Calculated properties

| Crystal | Space group | Method | Volume [Å³ per atom] | experiment |
|---|---|---|---|---|
| AgNaC2N2 | R-3m | r2SCAN | 17.0 | AgNaC2N2 (C2/c): volume = 17.61 Å³/atom (diffraction) |